Crystal	Space group	Case	Method	Remark	Result	measured
Al2GaP3	No. 156	-	GGA-PBE	-	volume 21.1 Å³ per atom	-
AuLiSe2	No. 15	-	GGA-PBEsol	doubtful: it includes the strain energy of another functional's geometry	energy of formation -0.40 eV per atom	-
AlInN3Sc	No. 156	-	LAK	-	volume 11.0 Å³ per atom	-
Br2Co	No. 164	-	DFT-LDA	-	lowest optical phonon at the zone centre (negative if imaginary) 100.6 cm⁻¹	-
ZrFe6Ge6	P6/mmm	-	GGA-PBEsol	-	density of states within about 0.4 eV of the Fermi level 0.895 states/eV per atom; spin polarisation near the Fermi level -22.28 %; largest spin moment on one atom 1.883 μB	ordered moment = 1.96 μB (for Fe, 2 K, powder neutron diffraction)
ordered Cd0.5Zn0.5Te	No. 115	-	GW (G0W0 from PBE)	-	computed band gap 1.39 eV	-
CdO3PbZn	No. 99	P = 3 GPa	r2SCAN+rVV10	-	density of states within about 0.4 eV of the Fermi level 0.042 states/eV per atom	-
Se4TaW	No. 164	biaxially strained by +1% in the (0001) plane, cell otherwise fixed	DFT-LDA	-	density of states within about 0.4 eV of the Fermi level 0.364 states/eV per atom	-
Co3FePt4	No. 115	biaxial ε_∥ = +1.5%, (001) plane	MACE-MPA-0 (machine-learned potential)	-	energy relative to the unstrained cell 5.256 meV/atom; mean in-plane stress, positive in tension 3.936 GPa	-
Au2In3Ni2Sn3	No. 156	biaxial ε_∥ = -0.8%, (10-10) plane	GGA-PBEsol	-	density of states within about 0.2 eV of the Fermi level 0.327 states/eV per atom; energy relative to the unstrained cell 1.293 meV/atom; mean in-plane stress, positive in tension -1.084 GPa	-
AgAu6In2Pd	No. 156	P = 1 GPa	GGA-PBE	-	volume 20.5 Å³ per atom	-
CuF4Ni	No. 65	[100] axis strained uniaxially by +3%	WC	-	density of states within about 0.2 eV of the Fermi level 0.918 states/eV per atom; spin polarisation near the Fermi level -42.27 %; largest spin moment on one atom 1.677 μB	-
Ag2S	No. 63	biaxial ε_∥ = -1.5%, (001) plane	RPBE	-	energy relative to the unstrained cell 2.063 meV/atom; mean in-plane stress, positive in tension -1.101 GPa	-
CuGaCl4	Cmmm	at 4 GPa	MACE-MPA-0 (machine-learned potential)	-	volume 20.0 Å³ per atom	CuGaCl4 (P-42c) at ambient pressure: volume = 24.90 Å³/atom (288 K, diffraction)
GeSiO4	C2	+1.5% uniaxial strain along [100]	GGA-PBE	-	longest distance from Si to its first shell of neighbours 1.649 Å; mean transverse strain -0.393 %	-
Rb2MnS2	Ibam	on the lattice of Rb2MnSe2	GGA-PBEsol	-	net moment 1.00 μB per atom	-